Crystal; Symmetry; System; Method; Remark; Theoretical band gap [eV]; measured
Y2Pt6P; R-3m; (0001) surface, 5.7 Å film; HSE03; -; 0.00; -
AgCu2AuSn2; Cmcm; -; HSE06; -; 0.00; -
LaAuGaAl2; -; (100) film, about 9 Å thick ({100} on the underlying tetragonal axes); WC; -; 0.00; -
NbSiSb; P4/nmm; (101) surface, 6.6 Å film; r²SCAN+SOC; -; 0.00; -
Cu8Al; -; (100) film, about 8 Å thick ({110} on the underlying cubic axes), with Ag for the outermost Cu; HSE06; -; 0.00; -
Sr4Au4BiSb; P4/m; -; HSEsol+SOC; -; 0.00; -
Sn2Ge3STe4; Cm; -; SOGGA; -; 0.37; -
CaScPt2Ga2; P-3m1; (11-20) surface, 4.4 Å film; HSE06; -; 0.00; -
Cu2InSn; Pmmn; (100) surface plane, t_film = 4.1 Å; HISS+SOC; -; 0.00; -
HfTa3Si2; Fmm2; (110) surface plane, t_film = 4.4 Å; HSE06; -; 0.00; -
BaPdZn2; R3m; (11-20) surface plane, t_film = 8.8 Å; HSE12s; -; 0.00; -
Rh7Co2; P-31m; (0001) surface plane, t_film = 12.8 Å; HSE06; not the ground state; 0.00; -
SrInN; P4/nmm; (100) surface plane, t_film = 3.8 Å; HSE06; -; 1.14; -
ScHf2Zr4; R-3m; -; HSE06; -; 0.00; -
LiNbO3-type LiUO3; -; (11-20) surface plane, t_film = 8.1 Å; HSE06; -; 3.02; -
InAl2PSb2; Imm2; -; DSH; -; 1.63; -
wolframite-type MgMoO4; P2/c; (110) surface, 10.9 Å film; PBEsol; -; 2.75; bulk MgMoO4 (C2/m): band gap 4.97 eV (single crystal, optical absorption edge)
Nb4CoIr3Pb4; P-43m; -; HSE06; -; 1.49; -
titanium orthosilicate (TiSiO4); P-42_1m; (001) surface plane, t_film = 17.1 Å; HSE06; -; 3.33; -
In3Al2As4Sb; Imm2; (010) surface, 8.5 Å film; WC; -; 0.78; -
Ga4AlAsP4; Imm2; -; PBE0; -; 2.76; -
KAgLa2Cd2F12; P-6; -; HSE06; -; 4.87; -
molybdenum dioxide (MoO2); -; thin (110)-oriented layer, film thickness ~10 Å; r2SCAN; -; 0.00; -
ZrCu2Sn; P63/mmc; (10-10) surface, 3.7 Å film; HSE12s; -; 0.00; -